compound & symmetry & system & method & remark & result & measured \\
\hline
V₆RuCo & Pm-3, No. 200 & - & optB86b-vdW & - & theoretical band gap 0.00 eV & - \\
YCoAl₂ & Cmcm, No. 63 & - & PET-OMat-S (machine-learned potential) & without LO-TO splitting & highest phonon wavenumber at q = 0 (without LO–TO splitting) 335 cm^-1 & - \\
AlInWO₆ & P312, No. 149 & +2% biaxial strain in the (10-10) plane & r2SCAN meta-GGA & - & strain energy Es 10.88 meV atom⁻¹; avg. in-plane stress (+ = tension) 8.116 GPa & - \\
AgPbP & R3m & - & SOGGA & - & bulk modulus B 42 GPa & - \\
Ba₂Mg₃CdSb₄ & C222, No. 21 & - & MACE-MPA-0 (machine-learned potential) & - & S-wave velocity of the polycrystalline material 1.483 km/s; elastic-constant Debye temperature TD 156.5 K & - \\
Ag₃B & P6₃22, No. 182 & - & r2SCAN meta-GGA & - & formation energy from the elements 0.53 eV/atom & - \\
HfZr₂Pd & P4/mmm, No. 123 & - & DFT (PBEsol) & - & formation energy from the elements -0.37 eV/atom & - \\
SrCu2O3 & Cmmm & - & DFT (PBEsol) & - & mean atomic volume 13.0 Å³ per atom & - \\
NiAs-type titanium(II) sulfide & - & -3.6% uniaxial strain along [1-100] & DFT-LDA & - & mean atomic volume 13.7 Å³ per atom & unstrained TiS (P63/mmc): volume = 15.18 Å³/atom (diffraction) \\
Mo₂Co₅Pt & Amm2, No. 38 & - & EAM (force field) & doubtful: it relaxed to a cell whose proportions differ from the given one's by over 8% & mean atomic volume 12.7 Å³ per atom & - \\
Ga₂AlSb₃ & P3m1, No. 156 & - & HSE06 hybrid DFT & - & theoretical density 5.062 g/cc; mean nearest-neighbour (NN) spacing 2.660 Å; a-axis lattice constant 4.336 Å; c 21.43 Å; mean distance d_avg of the 4 nearest atoms from the Sb site 2.663 Å & - \\
Ga₆P₃As₂Sb & Pmm2, No. 25 & - & r2SCAN meta-GGA & - & lowest Γ-point phonon frequency excluding acoustic modes (imaginary reported as negative) 51.74 cm^-1; κl,avg (300 K) 26.33 W/mK; isotopically pure lattice thermal conductivity κ_pure at room temperature, averaged over x, y and z 27.01 W/mK & - \\
MgBe₃C₈ & Immm, No. 71 & - & rVV10 & - & electron band mass 0.37 mₑ & - \\
SrCaSc₄O₈ & F-43m, No. 216 & - & DFT (PBEsol) & - & bulk modulus B 140 GPa & - \\
CrNi₂PtN & P4/mmm, No. 123 & - & r2SCAN+SOC & - & density of states within about 0.4 eV of the Fermi energy 0.825 states/eV per atom; largest single-site spin moment (m_max) 2.758 μB; magnitude of the largest atomic orbital magnetic moment 0.045 μB & - \\
Hg₇SeTe₆ & R3m, No. 160 & - & r2SCAN meta-GGA & without LO-TO splitting & highest phonon wavenumber at q = 0 (without LO–TO splitting) 158 cm^-1 & - \\